Within HSE06@PBE, a two-dimensional structure of 2H-tin disulfide (4-layer stack) is found to have a theoretical smallest direct gap of 2.471 eV. Measurements on bulk SnS2 (CdI2 type, P-3m1) find a smallest direct gap of 2.88 eV (single crystal, forbidden direct transitions, optical absorption). A sheet of Sb2Te3 in R-3m (1 layer) was studied in HSE06 hybrid DFT, where its theoretical smallest direct gap equals 1.275 eV. Within HSEsol, the (0001) 4H-germanium surface in P6_3/mmc (6.7 Å thick hydrogen-passivated film) is found to have a theoretical smallest direct gap of 1.218 eV. Within HSE06@PBE, the (010) surface of GaAl2P3 in Imm2 (11.6 Å film) is found to have a theoretical smallest direct gap of 2.519 eV. Within r2SCAN meta-GGA, a two-dimensional structure of boron arsenide in P6_3/mmc (2-layer stack) is found to have a theoretical smallest direct gap of 0.537 eV. When bulk BAs (F-43m) is measured, the smallest direct gap is 4.12 eV (298 K, ellipsometry). Within HSE03, ZrTiO4 in I-4m2 is found to have a theoretical smallest direct gap of 3.645 eV. Experimentally, ZrTiO4 (alloy, Pbcn) has a band gap of 3.65 eV (diffuse reflectance at room temperature). the (10-10) MgZnO2 surface in R-3m (4.3 Å thick film) was studied in PBE0@PBE, where its theoretical smallest direct gap equals 3.295 eV. Experiment gives MgZnO2 (alloy, P63mc) a band gap of 4.5 eV (film). the (11-20) GaAlAs2 surface in P3m1 (8.0 Å thick film) was studied in HSE06@PBE, where its theoretical smallest direct gap equals 2.423 eV. Within DFT (PBEsol), the (100) Mg4ZnO5 surface in C2/m (17.2 Å thick film) is found to have a theoretical smallest direct gap of 0.227 eV. Within HSE06@PBE, the (010) MgPbS2 surface in Pmmn (8.5 Å thick film) is found to have a theoretical smallest direct gap of 2.196 eV. BaSrO2 in P4/mmm was studied in PBE0@PBE, where its theoretical smallest direct gap equals 4.476 eV. The (11-20) surface of Na3Li3Bi2 in P-6m2 (7.8 Å film) was studied in DFT (PBE) (remark: doubtful: the gap is so narrow that the bands may be crossed or inverted), where its theoretical smallest direct gap equals 0.048 eV. the (100) SnGeO4 surface in I-4m2 (7.8 Å thick film) was studied in HSE06@PBE, where its theoretical smallest direct gap equals 3.664 eV. The (100) surface of Mg5S4Te in I-4m2 (4.1 Å film) was studied in HSE06 hybrid DFT, where its theoretical smallest direct gap equals 2.020 eV. the (11-20) Cd2SSe surface in P3m1 (4.3 Å thick film) was studied in DFT-LDA, where its theoretical smallest direct gap equals 2.383 eV. Within HSE06@PBE, the (010) Ga2Al3P5 surface in Cm (3.9 Å thick film) is found to have a theoretical smallest direct gap of 3.072 eV.